AuCu<sub>2</sub>Sn [Pmmn], +2.25% shear, axes [001] and [010]
functional: GGA-PBEsol
average DOS within approximately ±0.2 eV of the Fermi level: 0.258 states/eV per atom
E<sub>strain</sub>: 0.468 meV/atom
shear stress: 0.483 GPa

Mg<sub>2</sub>PdAg [P4/mmm], +3.6% isotropic strain within the (110) plane
functional: GGA-PBE
a-axis length: 3.246 Å
lattice parameter c: 6.881 Å
ρ: 6.034 g/cm^3
⟨d<sub>NN</sub>⟩: 2.770 Å
shortest Mg–neighbor distance in the first coordination shell: 2.731 Å
longest Mg–X distance (X = first-shell neighbor): 3.700 Å

Mo2SSe3, sheet, +3% uniaxial strain along a shortest lattice vector, other dimensions held
functional: HSE06@PBE
calculated minimum direct band gap: 1.975 eV

B20 CoSi [P213], -4.5% uniaxial strain along [110], other dimensions held
functional: PET-MAD-S 1.6 (machine-learned potential)
E<sub>strain</sub>: 28.10 meV/atom
uniaxial tensile stress (negative in compression): -20.29 GPa

Y<sub>2</sub>GaN<sub>3</sub> [Cm]
functional: GGA-PBEsol
remark: doubtful
hole effective mass m<sub>h</sub>* harmonically averaged over directions: 2.524 m0

monoclinic NiP2 [C2/c]
functional: DFT-LDA
remark: without LO-TO splitting
highest optical phonon frequency at Γ: 475 1/cm

HfSi<sub>3</sub>C<sub>4</sub> [P3m1], pressure: 6 GPa
functional: GGA-PBE
V/N: 11.5 Å^3/atom

InSbSe<sub>2</sub>Te [R3m], +2% isotropic strain within the (0001) plane
functional: MACE-MPA-0+D3(BJ) (machine-learned potential)
V/N: 27.7 Å^3/atom

BaSrZr2O6 [Fm-3m]
functional: GGA-PBEsol
remark: doubtful
hole effective mass m<sub>h</sub>* harmonically averaged over directions: 1.201 m0

rock-salt ZrC [Fm-3m]
functional: GGA-PBEsol
remark: without LO-TO splitting
highest optical phonon frequency at Γ: 440 1/cm
experiment: zone-centre TO phonon = 13 THz, or 434 cm⁻¹ (zone-centre optical mode, TO and LO not distinguished)

MgZn<sub>3</sub>S<sub>2</sub>Se<sub>2</sub> [P3m1], -2.25% axial strain in the [0001] direction
functional: MACE-MPA-0 (machine-learned potential)
softest optical mode frequency at q = 0 (negative if unstable): 43.45 1/cm

Nb4VC2N3 [Cm], -2% biaxial strain in the (001) plane
functional: GGA-PBEsol
longest V–X distance (X = first-shell neighbor): 2.279 Å
ε<sub>zz</sub> (z normal to the (001) plane): 1.403 %

BiBa<sub>2</sub>NbO<sub>6</sub> [P4/mmm]
functional: GGA-PBEsol
V/N: 15.7 Å^3/atom

Gd<sub>2</sub>Ni<sub>3</sub>Si<sub>5</sub> [Ibam]
functional: PBE+U
net magnetic moment μ: 0.00 μB/atom

Ga<sub>3</sub>AlO<sub>6</sub> [R3], +1.6% isotropic strain within the (0001) plane
functional: HSE06@PBE
calculated E<sub>g</sub>: 4.86 eV
experiment: Al0.5Ga1.5O3 (alloy, monoclinic beta, C2/m): band gap = 5.15 eV (film, XPS energy loss onset)

Sr<sub>2</sub>MoVO<sub>6</sub> [Fmm2]
functional: r2SCAN meta-GGA
calculated band gap on the k-point mesh, which may exceed the true gap (0 if below 0.1 eV): 0.00 eV

TiZrSe<sub>4</sub> [Imma]
functional: GGA-PBEsol
formation energy: -1.21 eV per atom

Sr2ZrSnO6 [Pmm2]
functional: GGA-PBEsol
V/N: 13.8 Å^3/atom

Cd<sub>3</sub>Zn<sub>2</sub>S<sub>3</sub>Se<sub>2</sub> [R3m], uniaxially strained by -4.5% along [1-100], zero transverse strain
functional: PET-OMAD-S (machine-learned potential)
E<sub>strain</sub>: 14.36 meV/atom
uniaxial tensile stress (negative in compression): -4.349 GPa

wurtzite GaAs [P6<sub>3</sub>mc]
functional: GGA-PBEsol
Hill shear modulus: 42.61 GPa
Young's modulus (Voigt–Reuss–Hill average): 106.1 GPa
elastic tensor component C<sub>11</sub>: 132.3 GPa
elastic tensor component C<sub>12</sub>: 44.88 GPa
elastic tensor component C<sub>13</sub>: 29.07 GPa
experiment: GaAs (F-43m): shear modulus = 48.7 GPa, Young's modulus = 118 GPa

α-CaAlF5 [C2/c]
functional: GLLB-SC
calculated E<sub>g</sub>: 12.94 eV

CuPt-ordered InGaSb<sub>2</sub>
functional: GGA-PBEsol
a-axis length: 4.467 Å
lattice parameter c: 21.93 Å
ρ: 5.628 g/cm^3
⟨d<sub>NN</sub>⟩: 2.693 Å
shortest Ga–neighbor distance in the first coordination shell: 2.646 Å
longest Ga–X distance (X = first-shell neighbor): 2.705 Å

WO3 [P4/nmm], -1.5% biaxial strain in the (110) plane
functional: GGA-PBE
V/N: 13.9 Å^3/atom
experiment: unstrained WO3 (P4/nmm): volume = 13.83 Å³/atom (diffraction)

Fe<sub>6</sub>PtPd<sub>5</sub> [P4/mmm], -0.8% axial strain in the [100] direction
functional: MACE-MPA-0 (machine-learned potential)
V/N: 14.0 Å^3/atom